We ran PET-OMat-S (machine-learned potential) on tetragonal Al$_{2}$LuLaO$_{6}$ [#121] (remark: without LO-TO splitting) and found that its maximum zone-center phonon frequency (no LO-TO splitting) is 743 1/cm.

We ran MACE-MPA-0 (machine-learned potential) on Pt2IrNiSi4 [Pm] (remark: without LO-TO splitting) and found that its maximum zone-center phonon frequency (no LO-TO splitting) is 415 1/cm.

We ran SevenNet-0 (machine-learned potential) on L10 iron platinum ((001) plane strained biaxially by -0.5%) (remark: without LO-TO splitting) and found that its maximum zone-center phonon frequency (no LO-TO splitting) is 138 1/cm.

When cubic TiZrCaBaO$_{6}$ [#216] is calculated with SevenNet-l3i5+D3(BJ) (machine-learned potential) (remark: without LO-TO splitting), the maximum zone-center phonon frequency (no LO-TO splitting) is 830 1/cm.

When cubic trisilicon tetranitride is calculated with r2SCAN (remark: without LO-TO splitting), the maximum zone-center phonon frequency (no LO-TO splitting) is 981 1/cm. As measured, Si3N4 (P63/m) has a highest zone-centre phonon of 1047 cm⁻¹ (Raman).

When tetragonal AlGaP$_{2}$ [#115] ((001) plane strained biaxially by +1.5%) is calculated with PBE+D4 (remark: without LO-TO splitting), the maximum zone-center phonon frequency (no LO-TO splitting) is 445 1/cm.

We ran rVV10 on β-anhydrous magnesium chloride ((0001) plane strained biaxially by +1.5%) (remark: without LO-TO splitting) and found that its maximum zone-center phonon frequency (no LO-TO splitting) is 319 1/cm.

When tetragonal ZrCaO$_{2}$I$_{2}$ [#99] is calculated with PBE+D3(BJ) (remark: without LO-TO splitting), the maximum zone-center phonon frequency (no LO-TO splitting) is 520 1/cm.

We ran PBE+SOC on trigonal Zn$_{2}$SSe [#156] (remark: without LO-TO splitting) and found that its maximum zone-center phonon frequency (no LO-TO splitting) is 285 1/cm.

When orthorhombic W$_{3}$NbTa$_{2}$ [#65] is calculated with PET-OMAD-S (machine-learned potential) (remark: without LO-TO splitting), the maximum zone-center phonon frequency (no LO-TO splitting) is 209 1/cm.

We ran PBE on rhombohedral Zn$_{4}$HgS$_{3}$Se$_{2}$ [#160] (remark: without LO-TO splitting) and found that its maximum zone-center phonon frequency (no LO-TO splitting) is 330 1/cm.

We ran PBE on Pb2SSe [Pmm2] (remark: without LO-TO splitting) and found that its maximum zone-center phonon frequency (no LO-TO splitting) is 99 1/cm.

When tetragonal CoMnZrSc [#99] is calculated with PET-OMat-S (machine-learned potential) (remark: without LO-TO splitting), the maximum zone-center phonon frequency (no LO-TO splitting) is 246 1/cm.

We ran EAM (force field) on cubic Pd$_{2}$PtFe [#216] (remark: without LO-TO splitting) and found that its maximum zone-center phonon frequency (no LO-TO splitting) is 200 1/cm.

When InGaCdO4 [R3m] is calculated with PBEsol (remark: without LO-TO splitting), the maximum zone-center phonon frequency (no LO-TO splitting) is 602 1/cm.

When hexagonal cupric selenide [#186] is calculated with PBE (remark: without LO-TO splitting), the maximum zone-center phonon frequency (no LO-TO splitting) is 213 1/cm. In experiments on CuSe (hexagonal CuSe, P63/mmc), the highest zone-centre phonon is 262 cm⁻¹ (powder, micro-Raman spectroscopy).

When cubic zirconium(IV) selenide [#225] is calculated with PBEsol (remark: without LO-TO splitting), the maximum zone-center phonon frequency (no LO-TO splitting) is 155 1/cm.

We ran EAM (force field) on tetragonal CuCo$_{2}$ [#140] (remark: without LO-TO splitting) and found that its maximum zone-center phonon frequency (no LO-TO splitting) is 391 1/cm.

We ran PBEsol on rhombohedral germanium(II) telluride (at p = 4.5 GPa) (remark: without LO-TO splitting) and found that its maximum zone-center phonon frequency (no LO-TO splitting) is 103 1/cm. Experimentally, GeTe (rhombohedral ferroelectric, R3m) at ambient pressure has a highest zone-centre phonon of 127 cm⁻¹ (Raman scattering).

We ran LDA on trigonal stannic selenide [#164] (in the PtSe$_{2}$ lattice) (remark: without LO-TO splitting) and found that its maximum zone-center phonon frequency (no LO-TO splitting) is 254 1/cm.

We ran PET-MAD-S 1.6 (machine-learned potential) on trigonal Al$_{2}$TaHf [#156] (remark: without LO-TO splitting) and found that its maximum zone-center phonon frequency (no LO-TO splitting) is 377 1/cm.

We ran PBEsol on C15 Zn$_{2}$Zr (at p = 2.5 GPa) (remark: without LO-TO splitting) and found that its maximum zone-center phonon frequency (no LO-TO splitting) is 286 1/cm.

When pyrite-type ruthenium(IV) sulfide [#205] is calculated with PET-OMAD-S+D3(BJ) (machine-learned potential) (remark: without LO-TO splitting), the maximum zone-center phonon frequency (no LO-TO splitting) is 437 1/cm.

We ran PBE on CaCdSn2 [P4/mmm] (-1.2% biaxial strain in the (001) plane) (remark: without LO-TO splitting) and found that its maximum zone-center phonon frequency (no LO-TO splitting) is 190 1/cm.

When trigonal GaYN$_{2}$ [#156] is calculated with MACE-MPA-0 (machine-learned potential) (remark: without LO-TO splitting), the maximum zone-center phonon frequency (no LO-TO splitting) is 520 1/cm.

When triclinic Rh$_{2}$NiCuF$_{12}$ [#2] is calculated with PET-OMat-S (machine-learned potential) (remark: without LO-TO splitting), the maximum zone-center phonon frequency (no LO-TO splitting) is 611 1/cm.

We ran WC on hexagonal HfScSi [#194] (remark: without LO-TO splitting) and found that its maximum zone-center phonon frequency (no LO-TO splitting) is 340 1/cm.

When orthorhombic NbTaP$_{2}$ [#44] ((010) plane strained biaxially by +1%) is calculated with LDA (remark: without LO-TO splitting), the maximum zone-center phonon frequency (no LO-TO splitting) is 399 1/cm.

When trigonal Mo$_{2}$S$_{3}$Te [#156] (-0.75% strain applied along the [0001] axis) is calculated with PBE+D3(BJ) (remark: without LO-TO splitting), the maximum zone-center phonon frequency (no LO-TO splitting) is 452 1/cm.

We ran PET-MAD-S 1.6 (machine-learned potential) on ScIn3N4 [Pm-3m] (+2.4% uniaxial strain along [111], other dimensions held) (remark: without LO-TO splitting) and found that its maximum zone-center phonon frequency (no LO-TO splitting) is 485 1/cm.

When WC-type NbN [P-6m2] (-0.5% biaxial strain in the (0001) plane) is calculated with LDA (remark: without LO-TO splitting), the maximum zone-center phonon frequency (no LO-TO splitting) is 566 1/cm.

We ran PBE+D3(BJ)-ATM on rock-salt titanium(III) nitride (+1% strain applied along the [001] axis) (remark: without LO-TO splitting) and found that its maximum zone-center phonon frequency (no LO-TO splitting) is 534 1/cm.